[PET-OMat-S (machine-learned potential)] Ti4Fe (I4/m): mean atomic volume = 15.5 Å3/atom
[Stillinger-Weber (force field)] ordered CdSe0.6Te0.4 (I-4m2): mean atomic volume = 30.1 Å3/atom
[PBEsol] AgLiCdSiSe3S (P1): mean atomic volume = 23.3 Å3/atom
[PET-OMat-S (machine-learned potential)] NbAu2 (P6/mmm): mean atomic volume = 17.5 Å3/atom [experiment: volume 16.89 Å³/atom (diffraction)]
[PET-OMat-S (machine-learned potential)] CeCu2Si2 (I4/mmm): mean atomic volume = 16.3 Å3/atom [experiment: volume 16.59 Å³/atom (198 K, diffraction)]
[r²SCAN] TiWMoAl (F-43m): mean atomic volume = 15.5 Å3/atom
[PBEsol] In4Cu4Bi3Sb (P-43m): mean atomic volume = 22.8 Å3/atom
[r²SCAN] zirconium monofluoride (P4_2/mmc): mean atomic volume = 16.2 Å3/atom
[PBEsol] PdAuNiSn2 (P3m1): mean atomic volume = 17.9 Å3/atom
[MACE-MPA-0 (machine-learned potential)] HfZrMoIr (F-43m): mean atomic volume = 17.8 Å3/atom
[PBEsol] KLiSe (P4/nmm): mean atomic volume = 23.8 Å3/atom [experiment: volume 24.62 Å³/atom (diffraction)]
[r²SCAN] Hf3IrAu2Al3 (P-62m): mean atomic volume = 17.7 Å3/atom